[HSE12] Ba2RuAlO6 (space group Fm-3m) (remark: not the ground state): theoretical band gap = 2.5 eV
[DFT (r2SCAN)] SnAlSr (space group P-6m2): density = 4.409 g/cm³, mean distance to the nearest neighbour = 2.959 Å, lattice constant a = 4.585 Å, lattice constant c = 4.826 Å, mean distance from the Sr site to its 12 nearest neighbours = 3.582 Å
[PET-OMat-S (machine-learned potential)] Ga2Ni3W (space group P4/mmm): elastic constant C44 = 102.8 GPa, Poisson's ratio (Hill average) = 0.380, longitudinal speed of sound in a polycrystal = 4.691 km/s, transverse speed of sound in a polycrystal = 2.067 km/s, elastic Debye temperature = 298.2 K
[MACE-MPA-0+D3(BJ) (machine-learned potential)] Cu2LiCsBr4 (space group I222): volume = 31 Å³ per atom
[AM05] lanthanum orthoferrite (LaFeO3) (space group Imma): density of states within about 0.2 eV of the Fermi level = 0.555 states/eV per atom, spin polarisation near the Fermi level = -62.37 %, largest spin moment on one atom = 2.594 μB [experiment: LaFeO3 (Pnma): ordered moment 4.4 μB (for Fe, at 110 K, by neutron diffraction, on a polycrystal)]
[rVV10] SnPtS3Te (space group P3m1): theoretical band gap = 0.0 eV
[DFT (r2SCAN)] Sc2SbSe (space group P4/mmm): elastic constant C13 = 24.49 GPa, elastic constant C33 = 183.1 GPa, elastic constant C44 = 34.37 GPa, Poisson's ratio (Hill average) = 0.244, longitudinal speed of sound in a polycrystal = 5.170 km/s, transverse speed of sound in a polycrystal = 3.007 km/s
[hybrid DFT (HSE06)] MoRuNiAl (space group F-43m) (remark: doubtful; without LO-TO splitting): top optical phonon = 304 cm⁻¹
[DFT (r2SCAN)] CdZnSrF6 (space group P312), (0001) biaxial strain, ε∥ = +2%, ε⊥ = 0 (remark: without LO-TO splitting): top optical phonon = 407 cm⁻¹
[HISS] perovskite gadolinium scandium oxide, uniaxial [001] strain of -3%: volume = 12 Å³ per atom [experiment: unstrained GdScO3 (Pnma): volume 12.47 Å³/atom (diffraction)]
[DFT (r2SCAN)] In3Al2GaP6 (space group C2/m) (remark: without LO-TO splitting): top optical phonon = 286 cm⁻¹
[DFT (PBEsol)] BaKAuF6 (space group C2), on the lattice of BaAgAuF6 (remark: without LO-TO splitting): top optical phonon = 629 cm⁻¹
[DFT (PBEsol)] SnPb3Te4 (space group C2/m): shear modulus (Hill average) = 28.23 GPa, Young's modulus (Hill average) = 70.10 GPa, Poisson's ratio (Hill average) = 0.242, longitudinal speed of sound in a polycrystal = 3.238 km/s, transverse speed of sound in a polycrystal = 1.890 km/s
[WC] Al6CuAg (space group Cmmm): density of states within about 0.2 eV of the Fermi level = 0.300 states/eV per atom
[BEEF-vdW] Ru2CaP2 (space group I4/mmm) (remark: without LO-TO splitting): top optical phonon = 362 cm⁻¹
[r2SCAN+D3(BJ)] NbKS3 (space group R-3) (remark: without LO-TO splitting): top optical phonon = 408 cm⁻¹
[DFT (r2SCAN)] V2HfTiN4 (space group P3m1): volume = 11 Å³ per atom
[TASK] SnZrHfBa3O9 (space group P3m1) (remark: doubtful): hole mass (harmonic mean over directions) = 1.259 m_e
[DD-PBE0] IrZrLiSi (space group F-43m): theoretical band gap = 1.8 eV
[DFT (PBEsol)] La2CN2O2 (space group P-3m1): bulk modulus = 107 GPa
[DFT (PBEsol)] RbLi2YCl6 (space group R-3) (remark: without LO-TO splitting): top optical phonon = 323 cm⁻¹
[DFT (r2SCAN)] SnAuHf4N2 (space group P-6m2): density of states within about 0.2 eV of the Fermi level = 0.349 states/eV per atom
[PBEsol+DMFT] L12 Pt3V: theoretical band gap = 0.0 eV
[mBEEF] AlLu3 (space group Pm-3m): volume = 24 Å³ per atom